Task: estimate the r2SCAN meta-GGA result for tetragonal Zr2AuAg intermetallic (I4/mmm, tetragonal).
Answer: E_f -0.27 eV/atom

Q: What does r2SCAN meta-GGA give for CaIn2PbBr6 (R3) (-1.5% uniaxial strain along [0001])?
A: The total (electronic + ionic) dielectric constant is 18.1.

Task: estimate the HSE06 hybrid DFT result for orthorhombic MgPt2Ni intermetallic (Cmmm, orthorhombic) (strained +2.25% in shear between [010] and [100]).
Answer: magnetic moment 0.43 μ_B/atom

Task: estimate the evGW@r²SCAN result for orthorhombic HgP2 (mercury phosphide) (Pna21, orthorhombic).
Answer: calculated electronic band gap 1.89 eV

Q: What does r²SCAN+D4 give for hexagonal SiO2 (silicon dioxide) (P6322, hexagonal) (strained +1.12% in shear between [11-20] and [1-100])?
A: The lowest q = 0 optical phonon frequency ν_opt (minus sign if imaginary) is -27.13 cm^-1 and the polarization-averaged long-wavelength refractive index is 1.450.
Experimentally, unstrained SiO2 (amorphous, fused silica) has a refractive index of 1.484 (at 313.2 nm).

Task: estimate the DFT (PBEsol) result for Gd3RbNa2S6 (C2/m).
Answer: lowest q = 0 optical phonon frequency ν_opt (minus sign if imaginary) 73.73 cm^-1

Task: estimate the PET-OMat-S (machine-learned potential) result for wurtzite zinc(II) sulfide (P63mc, hexagonal) (+2.25% strain along [1-100], no Poisson relaxation).
Answer: E_strained − E_unstrained 3.809 meV/atom and uniaxial stress (tension positive) 2.567 GPa

Task: estimate the r²SCAN+D4 result for monoclinic InHOS (P21/m, monoclinic).
Answer: average ε_∞ 4.382 and polarization-averaged long-wavelength refractive index 2.093

Task: estimate the rVV10 result for 2H-WSe2 (P63/mmc) (+4.5% biaxial strain in the (0001) plane) (remark: without LO-TO splitting).
Answer: highest phonon wavenumber at q = 0 (without LO–TO splitting) 273 cm^-1
When unstrained WSe2 (P63/mmc) is measured, the highest zone-centre phonon is 310 cm⁻¹ (resonant Raman scattering).

Task: estimate the r²SCAN+D4 result for tetragonal ordered ZnSe0.5Te0.5 (P-4m2, tetragonal) (remark: doubtful: it includes the strain energy of another functional's geometry).
Answer: energy relative to the P3m1 phase -11.22 meV/atom

Task: estimate the PET-MAD-S 1.6 (machine-learned potential) result for trigonal Hf2ZrCN2 (P3m1, trigonal).
Answer: lowest q = 0 optical phonon frequency ν_opt (minus sign if imaginary) 92.59 cm^-1

Task: estimate the HSE06 hybrid DFT result for NaScCdH6 (P-6) (remark: without LO-TO splitting).
Answer: highest phonon wavenumber at q = 0 (without LO–TO splitting) 1394 cm^-1

Task: estimate the r2SCAN meta-GGA result for trigonal SrNiTeO6 (P312, trigonal).
Answer: total (electronic + ionic) dielectric constant 9.9

Q: What does PET-MAD-S 1.6 (machine-learned potential) give for trigonal Ta2TiMoP4 (tantalum titanium molybdenum phosphide) (P3m1, trigonal)?
A: The stiffness matrix element C44 is 159.0 GPa, the ν_VRH is 0.208, the isotropic aggregate V_P is 6.058 km/s, the aggregate shear-wave velocity V_S is 3.679 km/s and the Debye temperature derived from elastic moduli is 488.6 K.

Q: What does HSE06 hybrid DFT give for tetragonal Co3Zn intermetallic (P4/mmm, tetragonal)?
A: The average DOS within approximately ±0.2 eV of the Fermi level is 0.357 states/eV per atom, the spin polarisation near the Fermi level is -37.31 %, the stiffness matrix element C11 is 98.00 GPa, the stiffness matrix element C12 is 230.0 GPa, the stiffness matrix element C13 is 110.1 GPa and the stiffness matrix element C33 is 193.3 GPa.

Task: estimate the r2SCAN meta-GGA result for GaNbO4 (P2/c).
Answer: G_VRH 83.57 GPa, Young's modulus (Voigt–Reuss–Hill average) 222.0 GPa, ν_VRH 0.329, isotropic aggregate V_P 7.450 km/s and aggregate shear-wave velocity V_S 3.765 km/s